Computed values

r2SCAN+rVV10 predicts that Pt5Te4 [P21/c] has a cell volume per atom of 21.6 Å3/atom.
r2SCAN predicts that orthorhombic PdSn has a cell volume per atom of 19.5 Å3/atom. Experiment gives it a volume of 18.74 Å³/atom (diffraction).